compound & space group & theory & formation energy [eV per atom] & experiment \\
\hline
V2AlC & #160 & DFT (r2SCAN) & -0.6 & V2AlC (P63/mmc): formation enthalpy -188.3 kJ/mol, or -0.4879 eV/atom (298 K, from measured equilibrium temperature) \\
Ta3Ru4Ti & #139 & PET-OMat-S (machine-learned potential) & -0.4 & - \\
Hf2CN & Pmm2 & DFT (PBEsol) & -1.6 & - \\
CsLaIn2Cl6 & R3 & AM05 & -1.7 & - \\